Calculated properties

formula & space group & case & method & remark & result & experimental value \\
\hline
t-selenium & - & - & HSE06@PBE & - & calculated smallest direct gap 1.927 eV & smallest direct gap = 1.95 eV (at an unstated temperature) \\
MnP-type FeAs & Pnma & - & AM05 & not the ground state; doubtful: it includes the strain energy of another functional's geometry & formation energy -0.22 eV/atom & formation enthalpy = -43.51 kJ/mol (westerveldite, 298.15 K) \\
ordered SnS$_{0.125}$Te$_{0.875}$ & Pmmm & -3% biaxial strain in the (100) plane & PET-OMAD-S (machine-learned potential) & - & energy relative to the unstrained cell 14.73 meV/atom; mean in-plane stress, positive in tension -2.654 GPa & - \\
In3Al3P4As2 & Cm & - & DFT (PBEsol) & - & volume 23.6 Å³/atom & - \\
BCTa$_{4}$ & I422 & - & PET-OMAD-S (machine-learned potential) & - & lowest optical phonon at the zone centre (negative if imaginary) 67.07 cm⁻¹ & - \\
Hf$_{2}$KLaO$_{6}$ & P4/mmm & - & DFT (PBE) & - & elastic constant C33 339.4 GPa; elastic constant C44 73.80 GPa; Poisson's ratio (Hill average) 0.265; longitudinal speed of sound in a polycrystal 6.170 km/s; transverse speed of sound in a polycrystal 3.490 km/s; elastic Debye temperature 477.9 K & - \\
ordered Cd$_{0.8}$Hg$_{0.2}$Se & P6$_{3}$mc & - & Stillinger-Weber (force field) & without LO-TO splitting & highest zone-center phonon 258 cm-1 & - \\
Sr2MgWO6 & I4/m & -1% biaxial strain in the (001) plane & DFT (PBE) & - & strain normal to the (001) plane 0.812 % & - \\